| Crystal | Symmetry | measured | Functional | Result |
|---|---|---|---|---|
| MnGeO3 (manganese metagermanate) | Pbca, orthorhombic | a = 5.477, b = 19.267, c = 9.248 Å (diffraction, on the paper's own axes) | rev-vdW-DF2 | a 5.485 Å; lattice parameter b 19.367 Å; unit-cell edge length c 9.276 Å |
| theta-copper dialuminide | - | a = 6.07, c = 4.89 Å (khatyrkite, X-ray diffraction) | RPBE | a 6.100 Å; unit-cell edge length c 4.921 Å |
| B4Mn3 | Immm, orthorhombic | a = 2.96, b = 3.032, c = 12.86 Å (diffraction, on the paper's own axes) | BLYP | a 2.972 Å; lattice parameter b 3.053 Å; unit-cell edge length c 12.737 Å |
| FeSi-type chromium monosilicide | - | a = 4.629 Å (B20 (FeSi type), X-ray diffraction) | revTPSS | a 4.555 Å |
| AsSe2Tl | P21/c, monoclinic | - | vdW-DF3-opt2 | a 6.247 Å; lattice parameter b 23.692 Å; unit-cell edge length c 12.437 Å; unit-cell angle β 108.26 ° |
| Bi2CdS4 | C2/m, monoclinic | a = 13.12, b = 3.986, c = 14.623 Å (single crystal, 296.2 K, single-crystal X-ray diffraction, on the paper's own axes) | MS2 | a 13.088 Å; lattice parameter b 3.972 Å; unit-cell edge length c 14.742 Å; unit-cell angle β 115.95 ° |
| Ba5In4S7Te4 | Imm2, orthorhombic | a = 4.376, b = 39.11, c = 7.345 Å (293 K, diffraction, on the paper's own axes) | r²SCAN | a 4.419 Å; lattice parameter b 39.587 Å; unit-cell edge length c 7.451 Å |
| monoclinic potassium ytterbium tungstate | - | - | BLYP | a 11.133 Å; lattice parameter b 10.561 Å; unit-cell edge length c 7.724 Å; unit-cell angle β 131.94 ° |
| A15 Nb3Al | Pm-3n | a = 5.186 Å (cubic) | r2SCAN+D3 | a 5.155 Å |
| AlCu2Mn Heusler alloy | Fm-3m, cubic | a = 5.949 Å | revTPSS | a 5.854 Å |
| hexagonal phosphorus pentoxide | R3c, rhombohedral | a = 10.31, c = 13.3 Å (metastable rhombohedral, hexagonal axes) | PBE+D3 | a 10.172 Å; unit-cell edge length c 13.624 Å |
| BaB6 (barium hexaboride) | Pm-3m, cubic | a = 4.262 Å (D2_1) | SCAN | a 4.257 Å |